Computed values

With DFT-LDA, we obtain for Mo3Mn3Sn2 (Pm) a density of states within about 0.2 eV of the Fermi level of 0.848 states/eV per atom. Calculations on ScPO4 (scandium phosphate) (I-4) with HSEsol yield a calculated band gap of 6.80 eV. Experiment gives ScPO4 (I41/amd) a band gap of 7.2 eV.